When the (331) surface of Y2AgTl (Fm-3m) is calculated with r²SCAN, the specific surface energy is 1.06 J m⁻².
When Zr27PTe26 (#187) is calculated with r²SCAN, the volume is 24.1 Å^3/atom.
We ran r²SCAN on SrB4S7 (#31) and found that its net spin moment is 0.00 Bohr magnetons per atom.
We ran r²SCAN on Sr8ZrTi7O24 (#107) and found that its volume is 12.3 Å^3/atom.
When Sr2GeS4 (#40) is calculated with r²SCAN, the computed E_gap is 3.06 eV.
When Rh2VSn (#139) is calculated with r²SCAN, the density is 10.23 g/cm3, the ΔE vs. competing phases is -24 meV/atom, the E_coh is 5.19 eV atom⁻¹ and the DOS at EF is 0.37 per eV per atom.
Measurements on LaRhO3 (Pnma) find a band gap of 1.6 eV. When lanthanum rhodate (#63) is calculated with r²SCAN, the computed E_gap is 0.90 eV.
When Al8C5N (#166) is calculated with r²SCAN, the bulk modulus is 162 GPa.
We ran r²SCAN on a neutral Al monovacancy in GaAl2N3 (#8) (Al-rich conditions) and found that its defect formation enthalpy ΔHf is 9.46 eV.
We ran HSE06 with spin-orbit coupling on SrBiO3 (#14) and found that its computed E_gap is 1.06 eV.
We ran revTPSS on ScPd15Cu4 (#123) and found that its volume is 14.1 Å^3/atom.
We ran r2SCAN+rVV10 on PdP4F12 (#217) and found that its bulk modulus is 13 GPa.
When CaMgZnN2 (alloy, P-3m1) is measured, the band gap is 2.45 eV (300 K, band-to-band photoluminescence peak). When CaMgZnN2 (P3m1) is calculated with HSE06, the computed smallest direct gap is 2.39 eV, the density is 4.15 g/cm3 and the ΔE vs. competing phases is -13 meV/atom.
When TiGeO4 (#109) is calculated with r²SCAN, the bulk modulus is 242 GPa.
We ran derived from a search for surface states (r2SCAN) on Ba3Si2As4 (#15) and found that its bulk bandgap retention at the surface with a semilocal functional is 100 %.
We ran r²SCAN on the (131) surface of Hf3TaGa2 (Fmm2) (slab: large) and found that its r²SCAN adsorption energy of N is -3.22 eV.
When AgCo7Ge8Te8 (#1) is calculated with r²SCAN, the volume is 18.5 Å^3/atom.
We ran r2SCAN+rVV10 on Sr2Pd2Si (#15) and found that its modulus of rigidity (G) is 25 GPa and its tensile modulus is 66 GPa.
When a (111)-oriented surface of AgRhTe4 (#10) is calculated with r2SCAN+rVV10, the specific surface energy is 0.63 J m⁻².
When La2Au3In5 (#36) is calculated with r²SCAN, the computed E_gap is 0.00 eV.
When Pr2CoN3 (#71) is calculated with r2SCAN+rVV10 (remark: 4f moments left out), the net spin moment is 0.35 Bohr magnetons per atom.
Experimentally, Cd2ZnSe3 (alloy, P63mc) has a band gap of 1.99 eV (295 K, photoluminescence). We ran r2SCAN+rVV10 on Cd2ZnSe3 (#44) and found that its computed smallest direct gap is 1.16 eV.
We ran r²SCAN on Bi16MnSn15O56 (P-1) and found that its density is 8.36 g/cm3, its ΔE vs. competing phases is 17 meV/atom and its E_coh is 4.44 eV atom⁻¹.
When Hf4ZnN2 (#63) is calculated with r²SCAN, the bulk modulus is 192 GPa.